Calculated properties

SevenNet-l3i5+D3(BJ) (machine-learned potential) predicts that elpasolite Cs2NaScF6 (space group Fm-3m) has a V/N of 17.5 Å3/atom.
DFT (PBEsol) gives V2CrFe (space group P4/mmm) a V/N of 11.7 Å3/atom.
DFT (PBEsol) predicts that TiNbSi4 (space group F222) has a V/N of 14.1 Å3/atom.
DFT (PBEsol) predicts that Ti2SiO6 (space group C2) has a V/N of 17.6 Å3/atom.
DFT (r2SCAN) predicts that NaLiAl2O4 (space group C222_1) has a V/N of 11.5 Å3/atom.
PBE+D3(BJ) gives TiSnS2Se2 (space group Pm) a V/N of 22.3 Å3/atom.
DFT (PBEsol) gives MoIrO4 (space group P21/c) a V/N of 10.9 Å3/atom.
As measured, CdSe (P63mc) has a volume of 28.05 Å³/atom (diffraction). PBEsol+D3(BJ) predicts that zinc-blende CdSe (space group F-43m) has a V/N of 27.1 Å3/atom.
RPBE predicts that Hf3ZrSi4S4 (space group I4mm) has a V/N of 17.2 Å3/atom.
SevenNet-0 (machine-learned potential) gives Al4PAs2Sb (space group Cm) a V/N of 24.1 Å3/atom.
Measurements on Ag (Fm-3m) find a volume of 16.87 Å³/atom (diffraction). PET-MAD-S 1.6 (machine-learned potential) gives elemental silver (space group C2/m) a V/N of 17.5 Å3/atom.
When GeO2 (P3221) is measured, the volume is 13.53 Å³/atom (diffraction). DFT (PBEsol) predicts that α-quartz germania has a V/N of 13.6 Å3/atom.
DFT (PBE) predicts that GeSi3 (space group C2) has a V/N of 19.2 Å3/atom.
PET-OMAD-S+D3(BJ) (machine-learned potential) predicts that PbSn3O4 (space group P4mm) has a V/N of 16.6 Å3/atom.
SevenNet-l3i5 (machine-learned potential) gives Fe5Ni3B4 (space group Pm) a V/N of 8.9 Å3/atom.
PET-MAD-S 1.6+D3(BJ) (machine-learned potential) predicts that BaSrF4 (space group P4/mmm) has a V/N of 17.8 Å3/atom.